Benchmark for BaI2 (Pnma)

Cohesive energy. Calculations give 3.77 eV/atom with r2SCAN+rVV10. Experiment gives 3.55 eV per atom (heats of formation) and 236.3 kcal/mol, or 3.416 eV per atom.

Density. Calculations give 4.53 g/cm³ with r2SCAN+rVV10, 5.368 g/cm³ with PBEsol and 5.617 g/cm³ with LDA. In the lab it is 5.15 g/cm³ (orthorhombic, 298 K).

Volume. Calculations give 38.55 Å³/atom with LDA, 40.33 Å³/atom with PBEsol, 47.79 Å³/atom with r2SCAN+rVV10, 45.31 Å³/atom with PBE, 40.13 Å³/atom with PBEsol+D3, 41.65 Å³/atom with PET-OMat-S+D3(BJ) (machine-learned potential), 40.54 Å³/atom with PET-OMAD-S (machine-learned potential), 43.21 Å³/atom with r²SCAN and 44.36 Å³/atom with PET-OMat-S (machine-learned potential). In the lab it is 42.18 Å³/atom (diffraction).